Task: estimate the PBE result for the AgSe(110) surface in F-43m (6.2 Å film).
Answer: density of states within about 0.2 eV of the Fermi level 1.355 states/eV per atom

Q: What does PBE give for CrCTe in Pmn21?
A: The calculated band gap is 0.00 eV.

Task: estimate the PBEsol result for Pb2SeTe in Cm.
Answer: volume 30.8 Å³ per atom

Task: estimate the r²SCAN+D4+SOC result for BiSbTe3 in R3m (remark: doubtful: it includes the strain energy of another functional's geometry).
Answer: formation energy -0.15 eV per atom

Task: estimate the PBE0@PBE result for a sheet of Ge2CO2 in I-4m2 (1 layer).
Answer: ionization potential 8.76 eV

Q: What does PBE+D4 give for the zincblende CdSe(110) surface (10.9 Å film)?
A: The electron affinity is 4.43 eV.
When CdSe (wurtzite, P63mc) is measured, the electron affinity is 4.95 eV (300 K).

Q: What does PET-OMat-S (machine-learned potential) give for ordered In0.75Ga0.25N in C2/m?
A: The formation energy is 0.22 eV per atom.

Task: estimate the PBE result for a neutral As-on-P antisite defect (site 2 of 2) in Al4P2AsSb in P1 (32-atom cell, from the pure elements).
Answer: formation energy 0.18 eV

Task: estimate the r2SCAN result for LaSO in Cmce.
Answer: lattice constant a 13.25 Å, lattice constant b 5.945 Å, lattice constant c 5.940 Å, density 5.308 g/cm³, mean distance to the nearest neighbour 2.289 Å and shortest distance between two atoms 2.093 Å
When it is measured, a = 13.215, b = 5.943, c = 5.938 Å (diffraction, on the paper's own axes).

Q: What does PBE+D3(BJ) give for Mg3PSb in Cmme?
A: The formation energy is -0.34 eV per atom.

Task: estimate the r2SCAN result for a neutral N self-interstitial in Hf2N2O in I4/mmm (25-atom cell).
Answer: largest shift of a host atom 0.452 Å

Task: estimate the HSE06 result for the TlInS2-II(11-20) surface (7.7 Å film).
Answer: calculated band gap 1.75 eV
Experimentally, bulk TlInS2 (C2/c) has a band gap of 2.2 eV (indirect).

Task: estimate the PBE result for the fcc Fe(001) surface (7.0 Å film) (remark: not the ground state; doubtful).
Answer: distance between the film's outermost nuclei 5.534 Å

Q: What does RPBE give for Ni2Si in Fm-3m (remark: doubtful)?
A: The density of states within about 0.4 eV of the Fermi level is 0.552 states/eV per atom.

Task: estimate the PBEsol result for Bi4Sb3As in R3m.
Answer: volume 31.3 Å³ per atom

Q: What does PBE give for the Sc2GaAlN4(110) surface in P4/mmm (8.7 Å film)?
A: The ionization potential is 3.74 eV.